At the HSEsol level, orthorhombic SnBi3 in Pmm2, orthorhombic shows an average volume per atom of 31 Å³ per atom. At the DFT-PBEsol level, tetragonal Zr2N2O in I4/mmm, tetragonal shows an average volume per atom of 18 Å³ per atom. At the PET-MAD-S 1.6 (machine-learned potential) level, AlB2-type ScZn2 shows an average volume per atom of 17 Å³ per atom. According to HSE03, Zn3CdO2S2 in C2 has an average volume per atom of 17 Å³ per atom. At the vdW-DF3-opt1 level, antifluorite Mg2C (-1.5% biaxial strain parallel to (001)) shows an average volume per atom of 13 Å³ per atom. At the r2SCAN+D3(BJ)-ATM level, triclinic Hf2Se4IBr3 in P1, triclinic shows an average volume per atom of 29 Å³ per atom. At the SCAN level, hexagonal HfNiP in P6_3/mmc, hexagonal shows an average volume per atom of 14 Å³ per atom. According to DFT-r2SCAN, rhombohedral ordered Cd0.2Zn0.8O in R3m, rhombohedral (+2% biaxial strain parallel to (0001)) has an average volume per atom of 13 Å³ per atom. At the PET-OMat-S+D3(BJ) (machine-learned potential) level, tetragonal AlN in P4_2/mnm, tetragonal (P = 3 GPa) shows an average volume per atom of 11 Å³ per atom. Measurements on AlN (P63mc) at ambient pressure find a volume of 10.43 Å³/atom (diffraction). According to PET-OMat-S (machine-learned potential), trigonal InGa3Sb3As in P3m1, trigonal has an average volume per atom of 30 Å³ per atom. At the PET-MAD-S 1.6 (machine-learned potential) level, tetragonal TiTaAl6 in P4/mmm, tetragonal shows an average volume per atom of 16 Å³ per atom. At the r2SCAN+SOC level, orthorhombic TaTi3Mo4 in Pmmm, orthorhombic shows an average volume per atom of 16 Å³ per atom. According to DFT-PBEsol, LaPd2Si in R-3m has an average volume per atom of 20 Å³ per atom. At the PET-OMat-S (machine-learned potential) level, cubic Pd4In3GaSn4 in P-43m, cubic shows an average volume per atom of 22 Å³ per atom. According to r2SCAN+D3(BJ), tetragonal CaAu2GaGe in I4mm, tetragonal has an average volume per atom of 20 Å³ per atom. At the SevenNet-l3i5 (machine-learned potential) level, trigonal AlBPSb in P3m1, trigonal (-1% biaxial strain parallel to (0001)) shows an average volume per atom of 19 Å³ per atom.